Calculations on GaAs (F-43m) (on the lattice of GaP) with DFT (PBEsol) (remark: without LO-TO splitting) yield a highest-frequency Γ mode without LO–TO splitting of 305 cm-1. As measured, unstrained GaAs (F-43m) has a highest zone-centre phonon of 268.2 cm⁻¹ (far-infrared ellipsometry).
Calculations on a 2D sheet of MgI2 with AM05 (remark: without LO-TO splitting) yield a highest-frequency Γ mode without LO–TO splitting of 296 cm-1.
Calculations on Ni2Pt3MnFe2 (Pmmm) with MACE-MPA-0 (machine-learned potential) (remark: without LO-TO splitting) yield a highest-frequency Γ mode without LO–TO splitting of 234 cm-1.
With DFT-LDA, we obtain for cubic ZrN (remark: without LO-TO splitting) a highest-frequency Γ mode without LO–TO splitting of 507 cm-1.